Pb2Zn5STe6 [R3m] was studied in DFT-HSE06 (remark: doubtful: the step to a band edge, which was taken from another method's bands, may not hold here), where its computed E_gap equals 0.39 eV. Within Buckingham (force field), rutile (TiO2) (-2% uniaxial strain along [100]) is found to have an E_strain of 1.929 meV/atom and an axial stress under uniaxial loading (tensile positive) of -2.998 GPa. In2Ga2AlAs5 [R3m] (R3m order with 14% unlike pairs) was studied in DFT-r2SCAN, where its average volume per atom equals 25.0 A^3/atom. Within optB88-vdW, ZrSi2C2Sn [Imm2] is found to have a mean density of states in a window of roughly ±0.2 eV centred on EF of 0.449 states/eV per atom. Ni2Pt4Ge3 [Amm2] was studied in PET-OMat-S (machine-learned potential), where its softest optical mode frequency at q = 0 (negative if unstable) equals 58.43 cm⁻¹. Within DFT-r2SCAN, NiRuSi2 [P21] (remark: without LO-TO splitting) is found to have a highest Γ-point phonon frequency of 439 cm⁻¹. Within DFT-PBEsol, TaKO3 [R-3] is found to have a computed minimum vertical band gap of 4.618 eV. Measurements on TaKO3 (Pm-3m) find a smallest direct gap of 4.35 eV (single crystal, spectroscopic ellipsometry). Within DFT-PBEsol, ScBN2 [P3m1] is found to have a softest optical mode frequency at q = 0 (negative if unstable) of 162.7 cm⁻¹ and a direction-averaged optical dielectric constant of 7.803. Cd2SeTe [P-4m2] was studied in PBE+D3(BJ), where its average volume per atom equals 31.2 A^3/atom. Within r²SCANh, BeSeO4 [I-4] is found to have a computed minimum vertical band gap of 6.509 eV. Within SevenNet-0 (machine-learned potential), SrPb3 [Pm-3m] is found to have an average volume per atom of 32.0 A^3/atom. In the lab, SrPb3 (P4/mmm) shows a volume of 30.84 Å³/atom (diffraction). Within HSE06@PBE, gamma-Ge3N4 [Fd-3m] is found to have a computed E_gap of 3.10 eV. CrPO5 [P4/n] (on the lattice of MoPO5) was studied in DFT-PBEsol, where its electron effective mass equals 1.98 m0. Sn2CuAgNi4 [P4/mmm] (+1.5% shear strain between [100] and [001]) was studied in DFT-PBE, where its nearest-neighbor distance averaged over all atoms equals 2.599 Å, its minimum distance from Sn to its nearest neighbors equals 2.574 Å and its maximum first-shell Sn–neighbour separation r_max equals 3.177 Å. AuZn3 [Pm-3m] was studied in DFT-PBE, where its mean density of states in a window of roughly ±0.2 eV centred on EF equals 0.270 states/eV per atom, its VRH shear modulus G equals 12.52 GPa, its Young's modulus (Voigt–Reuss–Hill average) equals 35.98 GPa, its elastic stiffness c11 equals 119.3 GPa, its elastic stiffness c12 equals 82.22 GPa and its elastic stiffness c44 equals 9.59 GPa. Within PET-MAD-S 1.6+D3(BJ) (machine-learned potential), orthorhombic SiSe2 is found to have a softest optical mode frequency at q = 0 (negative if unstable) of 51.80 cm⁻¹. CuCaOS [Pmmm] (at 10 GPa) was studied in DFT-PBE, where its unit cell dimension a equals 3.408 Å, its b-axis lattice constant equals 4.087 Å, its unit-cell parameter c equals 4.274 Å, its density ρ equals 4.231 g cm⁻³, its nearest-neighbor distance averaged over all atoms equals 2.221 Å and its minimum distance from Ca to its nearest neighbors equals 2.661 Å. Within DFT-PBEsol, HfO2 [P42/nmc] (-3.6% biaxial strain in the (001) plane) is found to have an average volume per atom of 10.4 A^3/atom. In experiments on unstrained HfO2 (P21/c), the volume is 11.53 Å³/atom (diffraction). Within DFT-PBEsol, BiScNa2Sb [P4/nmm] (+1.6% biaxial strain in the (001) plane) (remark: doubtful) is found to have an E_strain of 4.185 meV/atom. Within PET-OMat-S (machine-learned potential), Al3Cu [P4/mmm] is found to have an average volume per atom of 14.9 A^3/atom. W3Ti3C2N4 [P3m1] (on the lattice of Ti3Cr3C2N4) was studied in revPBE (remark: doubtful), where its mean density of states in a window of roughly ±0.4 eV centred on EF equals 0.377 states/eV per atom. Within DFT-PBE, ZnLaSbSe [P4/nmm] is found to have a bulk modulus B of 36 GPa. Within DFT-PBEsol, V2NbTaO10 [Pm] (-1.2% biaxial strain in the (100) plane) (remark: without LO-TO splitting) is found to have a highest Γ-point phonon frequency of 1002 cm⁻¹. PtCu4Co3 [P3m1] was studied in EAM (force field), where its VRH shear modulus G equals 50.54 GPa, its Young's modulus (Voigt–Reuss–Hill average) equals 136.8 GPa, its elastic stiffness c11 equals 228.0 GPa, its elastic stiffness c12 equals 141.4 GPa, its elastic stiffness c13 equals 99.31 GPa and its elastic stiffness c33 equals 262.5 GPa.